First-principles data

According to optPBE-vdW, Sn2Ge6Se6TeS (Imm2) has a theoretical band gap of 0.51 eV.
According to HSE06 hybrid DFT, Li2InGaSe4 (I-42m) (remark: doubtful: it relaxed to a cell whose proportions differ from the given one's by over 8%) has a theoretical band gap of 2.27 eV.
According to DFT-LDA, CoRuAl (P3m1) has a theoretical band gap of 0.00 eV.
At the B3PW91 level, α-NiMoO4 (C2/m) (+0.8% biaxial strain in the (100) plane) shows a theoretical band gap of 4.28 eV. When unstrained NiMoO4 (C2/m) is measured, the band gap is 2.2 eV.
At the BEEF-vdW level, Au₂Ni₃Ti (#65) shows a theoretical band gap of 0.00 eV.
At the mBEEF level, Ca₂FeO₆Ta (#123) shows a theoretical band gap of 0.00 eV.
According to DFT (PBEsol), Ge₂NZr₆ (#162) (-1% biaxial strain in the (11-20) plane) has a theoretical band gap of 0.00 eV.
According to r2SCAN meta-GGA, Cr₅Ir (#123) (-1.5% biaxial strain in the (001) plane) (remark: doubtful) has a theoretical band gap of 0.00 eV.
According to B3PW91, ordered In₀.₂₅Ga₀.₇₅P₀.₅Sb₀.₅ (#35) (+3% uniaxial strain along [100], other dimensions held) has a theoretical band gap of 0.79 eV.
According to HSE06 hybrid DFT, As₃NaZn₄ (#123) has a theoretical band gap of 0.81 eV.
According to HSE06 hybrid DFT, CaMgPH (R-3m) (+2% biaxial strain in the (0001) plane) has a theoretical band gap of 2.06 eV.
According to GW (G0W0@HSE06), rhombohedral N₃Na has a theoretical band gap of 7.85 eV.
According to r2SCAN+D3(BJ), As (#136) has a theoretical band gap of 0.00 eV. Experiment gives As (grey amorphous) a band gap of 1.2 eV (300 K).
According to MS2, CW (#129) has a theoretical band gap of 0.00 eV. As measured, CW (P-6m2) has a band gap of 0 eV (a metal, no gap).
According to HSEsol, Fe3Co6Ni2Pd4 (P1) has a theoretical band gap of 0.00 eV.
According to optB88-vdW, InN₄Sc₂Y (#8) has a theoretical band gap of 0.99 eV.
According to HSE06 hybrid DFT, Sr4CaZn (P4/mmm) (-3.6% biaxial strain in the (001) plane, other dimensions held) has a theoretical band gap of 0.00 eV.
According to r2SCAN0, ordered Mg₀.₂₅Zn₀.₇₅Se₀.₅Te₀.₅ (#35) has a theoretical band gap of 2.99 eV.
At the GW (G0W0@PBE) level, AlAsCsH (#156) (+2.4% biaxial strain in the (0001) plane, other dimensions held) shows a theoretical band gap of 2.35 eV.
According to DFT (PBEsol), Sc2TiInO6 (R3) (at 2 GPa) has a theoretical band gap of 0.00 eV.
According to r2SCAN meta-GGA, Cl₆OsTl (#166) has a theoretical band gap of 1.06 eV.
At the HISS level, Al₂CuNi₂Pt (#38) shows a theoretical band gap of 0.00 eV.
At the HISS level, Au₆La₂Si (#164) shows a theoretical band gap of 0.00 eV.
At the r2SCAN meta-GGA level, Sn7S2Se2Te3 (C2/m) (on the lattice of Pb7S2Se2Te3) (remark: doubtful: the gap is so narrow that the bands may be crossed or inverted) shows a theoretical band gap of 0.05 eV.
According to revM06, NaCd2InS4 (I-42m) has a theoretical band gap of 3.93 eV.
At the HSE06@PBE level, ordered GeS₀.₅Se₀.₅ (#31) (-0.8% biaxial strain in the (010) plane) shows a theoretical band gap of 1.28 eV. When unstrained GeS0.5Se0.5 (alloy, Pnma) is measured, the band gap is 1.28 eV (optical absorption).
At the r2SCAN meta-GGA level, YPt2B2C (I4/mmm) (-1% uniaxial strain along [001]) shows a theoretical band gap of 0.00 eV. Experiment gives unstrained YPt2B2C (LuNi2B2C type, I4/mmm) a band gap of 0 eV (a metal, no gap).
At the PBEsol+SOC level, Al₇CoMoTa₂ (#8) shows a theoretical band gap of 0.00 eV.
At the HISS level, Mo₄Nb₂Ti₃ (#164) shows a theoretical band gap of 0.00 eV.
At the HSE06 hybrid DFT level, As₂BaTi (#194) shows a theoretical band gap of 0.00 eV.
At the AM05 level, BFe₆GaIn (#174) (no spin) shows a theoretical band gap of 0.00 eV.
According to HSE06 hybrid DFT, Cl₅La₃O₄Ti (#62) (-2% biaxial strain in the (100) plane) has a theoretical band gap of 5.18 eV.